Compound, Space group, System, Method, Result, experiment
rutile GeO2, P42/mnm, +0.5% isotropic strain within the (001) plane, rigid-ion Morse (force field), E_strained − E_unstrained 0.721 meV/atom; average in-plane stress (tensile positive) 2.429 GPa, -
hcp Sc, P63/mmc, -, PBEsol, mean atomic volume 23.6 Å^3/atom, volume = 24.81 Å³/atom (diffraction)
Cd2ZnSeTe2, I-4m2, -, PET-OMat-S (machine-learned potential), mean atomic volume 31.9 Å^3/atom, -
sodium aluminum germanide NaAlGe, P4/nmm, -, PBE, calculated energy gap 0.00 eV, -